DFT results

ZrTiCu2 [Amm2], +1.6% biaxial strain parallel to (100) / EAM (force field) (remark: doubtful: it relaxed to a cell whose proportions differ from the given one's by over 8%) / atomic volume: 16 Å3/atom
Li5GaN2Te [P4/mmm] / PET-OMat-S (machine-learned potential) / elastic stiffness c44: 13.52 GPa
molybdenum boron carbide (Mo2BC) [I-4m2] / GGA-PBEsol / formation enthalpy: 0.0 eV atom⁻¹
MgSnO2 [P4mm], on the lattice of CdSnO2 / rev-vdW-DF2 / mean distance to the closest neighbouring atom: 2.087 Å / ⟨d⟩ from the Mg site to its 4 NNs: 2.032 Å
Hf4WC5 [R-3m], +2.4% [0001] uniaxial strain / LDA (VWN) / average DOS within approximately ±0.2 eV of the Fermi level: 0.196 states/eV per atom
W2VSi3 [Cm] / GGA-PBEsol / atomic volume: 14 Å3/atom
HfRuBi [P-62m], P = 2 GPa / GGA-PBEsol / unit-cell edge length a: 6.834 Å / lattice constant c: 4.263 Å / calculated density: 14.12 g/cm^3 / mean distance to the closest neighbouring atom: 2.750 Å / ⟨d⟩ from the Hf site to its 15 NNs: 3.218 Å
W3MoS8 [Imm2] / PET-MAD-S 1.6+D3(BJ) (machine-learned potential) / atomic volume: 18 Å3/atom
BaHfMoO6 [F-43m] / PET-MAD-S 1.6 (machine-learned potential) (remark: without LO-TO splitting) / highest Γ-point phonon frequency: 881 cm^-1
GaSc3N4 [Pmm2], at 2 GPa / GGA-PBEsol / computed Eg^dir: 1.314 eV
TiBi2AlO6 [R-3], -1.2% biaxial strain parallel to (0001) / r²SCAN / average DOS within approximately ±0.2 eV of the Fermi level: 0.352 states/eV per atom
Ga2NP [P-6m2] / PET-OMAD-S (machine-learned potential) (remark: doubtful: it includes the strain energy of another functional's geometry) / formation enthalpy: 0.4 eV atom⁻¹
ZrCoBi [F-43m] / MACE-MPA-0 (machine-learned potential) / lowest zone-centre optic mode frequency (negative when imaginary): 182.3 cm^-1
rock salt niobium(IV) carbide, -3% biaxial strain parallel to (111) / MACE-MPA-0 (machine-learned potential) (remark: without LO-TO splitting) / highest Γ-point phonon frequency: 476 cm^-1 [measured: unstrained NbC (Fm-3m): zone-centre TO phonon 17 THz (zone-centre optical mode, TO and LO not distinguished)]
Sr2FeO3Cl [P4/nmm], -1.5% [110] uniaxial strain / GGA-PBEsol / atomic volume: 15 Å3/atom [measured: unstrained Sr2FeO3Cl (P4/nmm): volume 15.72 Å³/atom (diffraction)]
MoSi2-type Hf2Cu [I4/mmm] / vdW-DF-C09 (remark: without LO-TO splitting) / highest Γ-point phonon frequency: 165 cm^-1
ZnSn3S4 [R-3m] / TPSS / computed E_gap: 0.0 eV
In2GaAlS6 [R3], ordered, space group R3, 88% unlike pairs / PET-OMAD-S (machine-learned potential) / atomic volume: 20 Å3/atom
MgZnO2 [R-3m], -1% biaxial strain parallel to (0001) / GGA-PBE / electron effective mass: 0.27 m_e
GeMoTe3, two-dimensional (2D) nanosheet / HSEsol / maximum local spin moment: 2.504 μB
In3Ga2P5 [I-4m2] / GGA-PBE / hole conductivity effective mass (directional harmonic mean): 0.140 m_e
Sn2ZrS6 [P-3m1] / DFT-LDA / electron effective mass: 0.59 m_e
HfTiC2 [Cmmm] / GGA-PBE / formation enthalpy: -0.1 eV atom⁻¹
BaCaBi2Sb2 [Cm] / PET-OMAD-S (machine-learned potential) (remark: without LO-TO splitting) / highest Γ-point phonon frequency: 168 cm^-1